| formula | symmetry | theory | remark | result | experiment |
|---|---|---|---|---|---|
| Zr2CrAg | P4mm | r2SCAN meta-GGA | - | ΔH_f 0.05 eV per atom | - |
| Mo₃O₅ | No. 15 | r²SCAN+U | - | largest atomic magnetic moment 1.62 μ_B; μ_0M_s 0.00 T; Fermi-level spin polarization magnitude 0.00 %; E(lowest non-FM order) − E(FM) -251 meV per magnetic atom | - |
| Mn₃F₁₀ | No. 65 | r²SCAN+U | - | ΔH_f -2.62 eV per atom | - |
| Sr₂RuH₆ | No. 225 | r2SCAN meta-GGA | - | ΔH_f -0.70 eV per atom | - |
| Y₂CoVN₄ | No. 14 | r2SCAN meta-GGA | - | volume 12.0 Å^3/atom | - |
| PtAlNbO6 | Pbcn | r²SCAN+rVV10 | - | magnetic moment per atom 0.00 Bohr magnetons per atom | - |
| Cr₃OsO₆F₂ | No. 3 | HSE06 hybrid DFT | - | calculated E_gap 1.65 eV | - |
| Fe₂AlVO₆ | No. 146 | r²SCAN+U | - | ΔH_f -2.31 eV per atom | - |
| Ag₃NiNbO₅ | No. 2 | r²SCAN+U | the magnetic order is undecided | magnetic moment per atom 0.10 Bohr magnetons per atom | - |
| CoP₂ | No. 14 | r2SCAN meta-GGA | - | largest atomic magnetic moment 0.51 μ_B; μ_0M_s 0.00 T; E(lowest non-FM order) − E(FM) -30.7 meV per magnetic atom | - |
| CuGa₃O₆ | No. 8 | r2SCAN meta-GGA | - | ΔH_f -1.68 eV per atom | - |
| GeSiN₂S | No. 2 | PET-MAD, harmonic, on a structure that the potential relaxed and DFT didn't | - | lowest Γ-point optical phonon frequency from a machine-learned potential (negative if imaginary) 16 1/cm; highest Γ-point phonon frequency without LO-TO splitting (machine-learning potential) 1147 1/cm; lowest cell-doubling zone-boundary phonon frequency (MLIP, imaginary modes shown as negative) 5 1/cm; most negative phonon frequency (MLIP, 0 if no imaginary modes) 0 1/cm; MLIP maximum phonon frequency 1147 1/cm; first moment of the normalised phonon DOS from a machine-learned potential 465 1/cm | - |
| Ca₃IrO₅ | No. 58 | r²SCAN+rVV10 | - | magnetic moment per atom 0.00 Bohr magnetons per atom | - |
| KMnO4 | Pnma | r²SCAN+rVV10 | - | volume 15.0 Å^3/atom | volume = 16.20 Å³/atom (diffraction) |
| Ca₂Si₃S | No. 164 | r2SCAN meta-GGA | - | ρ_calc 2.45 g/cm^3; decomposition energy ΔE_d (compound minus competing phases) 21 meV atom⁻¹; crystal binding energy relative to isolated atoms 4.54 eV per atom; Fermi-level density of states 0.01 per eV per atom | - |
| LaIrSi | No. 198 | derived from VASP (r²SCAN) and from the RPA on formation and cohesion (on r²SCAN's orbitals) | - | absolute difference between the RPA and DFT formation energies 0.18 eV per atom | - |